First-principles data

| crystal | space group | case | functional | remark | result | experiment |
|---|---|---|---|---|---|---|
| YSc5Rh3Pd3 | Imm2 | - | r2SCAN | - | transverse elastic wave velocity in the polycrystal 2.244 km/s; elastic Debye temperature θD 288.5 K | - |
| Sr₃PbTe₄ | P4/mmm, No. 123 | - | r2SCAN-L | - | theoretical widest band gap in the vicinity of the Fermi level 1.672 eV; theoretical HOMO-LUMO gap 1.672 eV | - |
| RaGaAs | P3m1 | (11-20) surface, 8.7 Å film | PET-MAD-S 1.6 (machine-learned potential) | - | surface formation energy 0.39 J/m^2 | - |
| Lu₂Ni₂In(100) | P4/mbm, No. 127 | film thickness 10.8 Å | HSE06 | - | theoretical energy gap 0.00 eV | - |
| Rb₅AuO₂Po | P4/mmm, No. 123 | neutral polonium monovacancy (V_Po), 36 atoms/cell | HSE06 | - | theoretical widest band gap in the vicinity of the Fermi level 1.361 eV; theoretical HOMO-LUMO gap 0.414 eV | - |
| Ag₃PTe₄(100) | Pmn2₁, No. 31 | film thickness 17.3 Å | PBEsol | - | conduction band minimum below the vacuum level 4.08 eV | - |
| ScTi3 | Cmcm | (001) surface, 4.7 Å film | r2SCAN | - | mean distance to the closest neighbouring atom 2.630 Å; slab thickness between the outermost nuclei 2.855 Å; minimum interatomic distance 2.474 Å | - |
| TiPdGe | P31m, No. 157 | vanadium dopant on a titanium site, on 1 of 9 sublattice sites | r2SCAN | - | density of states within about 0.4 eV of the Fermi energy 0.602 states/eV per atom | - |
| Co₂ZrSi₂ | I4/mmm, No. 139 | scandium dopant on a cobalt site (Sc_Co), on 1 of 10 sublattice sites | MACE-MPA-0 (machine-learned potential) | - | substitutional energy 1.78 eV | - |
| Sc₂AlP₃ | C222, No. 21 | - | PBEsol | - | atomic volume 23.7 Å^3/atom | - |
| Pt₅Cu₆Zn(001) | Immm, No. 71 | film thickness 17.1 Å | r2SCAN | - | vacuum work function 5.18 eV | - |
| ordered Cs₀.₈K₀.₂Au | P4/mmm, No. 123 | - | PET-MAD-S 1.6+D3(BJ) (machine-learned potential) | - | atomic volume 35.0 Å^3/atom | - |
| Ni₂AuSn₂ | P3m1, No. 156 | - | PBEsol | - | lowest zone-center optical phonon frequency (negative if imaginary) 64.45 cm^-1 | - |
| RbK3Au2P2 | Pm | neutral Au-on-Rb antisite, 32-atom cell, from the pure elements | LDA | doubtful: it includes the strain energy of another functional's geometry | formation enthalpy 0.68 eV | - |
| Sc3In5 | Cmmm | Al substituting for In (site 3 of 3), 1 in 20 | SevenNet-l3i5 (machine-learned potential) | - | substitutional energy 0.03 eV | - |
| ScBr₂I | C2/m, No. 12 | 2D slab, 2 layers thick | HISS | - | theoretical energy gap 4.30 eV | - |
| Ba₂Al₄Si₃Ge | P4̄m2, No. 115 | neutral aluminum monovacancy (V_Al) (site 1 of 3), 30 atoms/cell | r2SCAN | - | average outward breathing displacement of the defect's nearest neighbours 0.150 Å; maximum host-atom displacement Δr_max 0.158 Å | - |
| ZrAgAl(112̄0) | P6₃/mmc, No. 194 | film thickness 9.1 Å | r2SCAN | - | mean distance to the closest neighbouring atom 2.743 Å; slab thickness between the outermost nuclei 6.984 Å; minimum interatomic distance 2.555 Å | - |
| Pt₂Si₃(101̄0) | P6₃/mmc, No. 194 | film thickness 13.5 Å | PBEsol | - | density of states within about 0.2 eV of the Fermi energy 0.411 states/eV per atom | - |
| SrRhNiGa₂ | I4̄m2, No. 119 | - | HSE06 | - | theoretical energy gap 0.00 eV | - |
| FeCoNi3 | Cmcm | (001) surface, 13.9 Å film | r2SCAN | - | vacuum work function 4.64 eV | - |
| In₃GaAl₄Sb₈ | Pm, No. 6 | neutral oxygen in an interstitial position (Oᵢ), 32 atoms/cell | HSE06 | - | theoretical widest band gap in the vicinity of the Fermi level 0.998 eV; theoretical HOMO-LUMO gap 0.998 eV | - |
| ordered Al₀.₇₅In₀.₂₅N | Pm3̄m, No. 221 | - | SevenNet-0 (machine-learned potential) | - | Hill shear modulus 97.34 GPa; isotropic Young's modulus in the Voigt–Reuss–Hill (VRH) scheme 250.3 GPa; formation energy referenced to the Fm3̄m phases of InN and AlN 303.0 meV/atom; ν (Hill average) 0.285; polycrystalline P-wave velocity 7.848 km/s; transverse elastic wave velocity in the polycrystal 4.301 km/s | - |
| Ca3Zn2Ga9 | C2/m | Zr substituting for Ca (12-fold site), 1 in 6 | r2SCAN+SOC | - | density of states within about 0.4 eV of the Fermi energy 0.298 states/eV per atom | - |
| La₄MoSeS₂Te₈ | Cm, No. 8 | - | rev-vdW-DF2 | - | magnetic moment 0.07 μB/atom | - |
| Bi₁₂SnO₂₀ | I23, No. 197 | selenium dopant on an oxygen site (Se_O) (3-fold site), on 1 of 20 sublattice sites | HSE06 | - | theoretical widest band gap in the vicinity of the Fermi level 3.083 eV; theoretical HOMO-LUMO gap 3.083 eV | undoped Bi12SnO20 (I23): band gap = 2.86 eV (powder, 295 K, diffuse reflectance) |
| SnTe | Pnma, No. 62 | 2D slab, 3 layers thick | r2SCAN+rVV10 | - | energy of cleavage 0.50 J/m^2 | - |
| SnInS₂Br | P2₁/m, No. 11 | 2D slab, 2 layers thick | HSE06 | - | theoretical smallest direct gap 2.351 eV | - |
| FeCo₂PtNi₄ | P4mm, No. 99 | neutral cobalt monovacancy (V_Co), 32 atoms/cell | r2SCAN | - | average outward breathing displacement of the defect's nearest neighbours -0.010 Å; maximum host-atom displacement Δr_max 0.065 Å | - |
| Ca₃N | P6₃/mcm, No. 193 | oxygen dopant on a nitrogen site (O_N), on 1 of 6 sublattice sites | LDA | doubtful: it includes the strain energy of another functional's geometry | substitutional energy -3.16 eV | - |
| SrRuCuO₅ | C2/c, No. 15 | neutral strontium monovacancy (V_Sr), 32 atoms/cell | r2SCAN | - | density of states within about 0.4 eV of the Fermi energy 0.571 states/eV per atom | - |
| Ag₂Cu₇(101) | I4/mmm, No. 139 | film thickness 10.9 Å | r2SCAN | - | mean distance to the closest neighbouring atom 2.504 Å; slab thickness between the outermost nuclei 10.25 Å; minimum interatomic distance 2.424 Å | - |